Computed values

Formula & Space group & Case & Functional & Remark & Calculated bandgap energy [eV] & measured \\
\hline
Cu3Pd3In2SnSb & Pm & - & PBEsol & - & 0.00 & - \\
ordered CdS0.2Se0.8 & I-4 & - & HSE06 & - & 1.58 & - \\
K2NaNbSe4 & I-42m & (100) surface, 8.0 Å film & HSE06 & doubtful: the cells may differ in a second way, such as a distortion that only some of them made, so their differences needn't come from the stated change & 2.63 & - \\
KBr3 (potassium tribromide) & P-1 & (001) surface, 7.0 Å film & N12-SX & - & 3.33 & - \\
NbCoNiAl & F-43m & (110) surface, 10.4 Å film & HSE06 & - & 0.00 & - \\
orthorhombic perovskite yttrium indate & - & (001) surface, 10.9 Å film & HSE06 & - & 3.37 & bulk YInO3 (P63cm): band gap = 3.8 eV (powder, diffuse reflectance edge) \\
Mg10Ag12CdPb & C2/m & - & HSE06 & - & 0.00 & - \\
AuO & I4_1/a & (110) surface, 7.2 Å film & HSE06 & - & 0.33 & - \\